Calculated properties

crystal  space group  case  theory  remark  result  measured
ordered MgSi0.5Ge0.5N2  Pc  ε_biax = -0.75% in the (010) plane  MACE-MPA-0 (machine-learned potential)  -  strain energy 1.283 meV/atom; average in-plane stress (tensile positive) -2.397 GPa  -
ordered Cd0.5Hg0.5Se  P-4m2  ε_biax = -1% in the (001) plane  PBE+D3(BJ)  -  mean atomic volume 29.0 Å3/atom  -
tetragonal PtS  -  ε_biax = -0.75% in the (001) plane  r²SCAN  without LO-TO splitting  maximum zone-center phonon frequency (no LO-TO splitting) 475 1/cm  -
NbNi9In2  P4/mmm  -  GGA-PBEsol  -  D_calc 9.611 g/cm³; average nearest-neighbor distance ⟨dNN⟩ 2.559 Å; unit cell dimension a 3.660 Å; length of lattice vector c 10.97 Å; ⟨dNN⟩ (In site, 12-fold coordination) 2.607 Å  -
Ba5VSn4O15  Cmmm  -  PBE+U  -  formation energy -2.65 eV per atom  -
PdNi6Cu2Sn3  P-3m1  ε_biax = -3% in the (0001) plane  GGA-PBE  -  mean density of states in a window of roughly ±0.4 eV centred on EF 0.539 states/eV per atom  -
Ga4Al2P5Sb  Cm  ε_biax = +1.6% in the (010) plane  vdW-DF-C09  -  hole effective mass mh* harmonically averaged over directions 0.191 m₀  -
VSSe  P3m1  +1% biaxial strain in the (0001) plane  PBE+D3(BJ)  -  mean density of states in a window of roughly ±0.4 eV centred on EF 0.488 states/eV per atom; electron spin polarization in an energy window around EF -17.19 %; maximum local spin moment 0.805 μB; strain energy 1.883 meV/atom; average in-plane stress (tensile positive) 1.851 GPa  -
BaSe2  I4/mmm  -  GW (G0W0@PBEsol)  -  calculated Eg 2.23 eV  -
PbCdPF  P4/nmm  -  optB88-vdW  -  incompressibility 57 GPa  -
ordered Sn1.5Ge0.5C  P3m1  -  PBE+SOC  -  mean density of states in a window of roughly ±0.2 eV centred on EF 0.226 states/eV per atom  -
NaTaSO2  P4/mmm  ε_biax = +1% in the (110) plane  HSE06@PBE  -  calculated Eg 2.53 eV  -
ordered W0.5Mo0.5Te2  P-6m2  -1.6% strain applied along the [1-100] axis  vdW-DF-cx  -  mean atomic volume 24.9 Å3/atom  -
rock-salt EuS  -  +1.6% strain applied along the [111] axis  TPSS  -  Fermi-surface average of vF 1.395 10⁵ m/s; maximum local spin moment 6.405 μB  -
rutile MgF2  P4_2/mnm  -3% strain applied along the [100] axis  DFT-LDA  -  calculated lowest direct band-gap energy E_dir 6.802 eV  unstrained MgF2 (P42/mnm): band gap 12.4 eV (reflectance)
ZrN  P6_3/mmc  -  RPBE  doubtful  Fermi-surface average of vF 4.507 10⁵ m/s  -
alpha-Ti3AlC2  -  -  GGA-PBEsol  -  mean density of states in a window of roughly ±0.4 eV centred on EF 0.323 states/eV per atom; Hill shear modulus 135.4 GPa; Hill-averaged Young's modulus 320.2 GPa; C11 374.6 GPa; C12 80.95 GPa; C13 74.25 GPa  shear modulus 124 GPa (295 K, pulse-echo ultrasound), Young's modulus 297 GPa
In2AlP2As  P3m1  -  GGA-PBE  doubtful  εs 14.0  -
MgSnO3  P4mm  -  GLLB-SC  -  calculated lowest direct band-gap energy E_dir 3.806 eV  -
rhombohedral WS2  -  uniaxially strained by +2% along [0001], zero transverse strain  DFT-LDA  -  calculated Eg 0.96 eV  unstrained WS2 (3R, R3m): optical gap 2.07 eV
wurtzite GaP  P63mc  -  SevenNet-0+D3(BJ) (machine-learned potential)  -  mean atomic volume 20.1 Å3/atom  GaP (F-43m): volume 20.24 Å³/atom (diffraction)
Li6S2HI  C2  (001) biaxial strain, ε∥ = +3%, ε⊥ = 0  GGA-PBEsol  -  CBM effective mass 0.47 m₀  -
ordered SrHf0.5Zr0.5O3  P4/mcc  -  PBE0  doubtful: it includes the strain energy of another functional's geometry  energy relative to the ordered I4/m structure 0.413 meV/atom  -
TiWSi4  Amm2  -  r²SCAN  -  maximum first-shell Ti–neighbour separation r_max 2.702 Å  -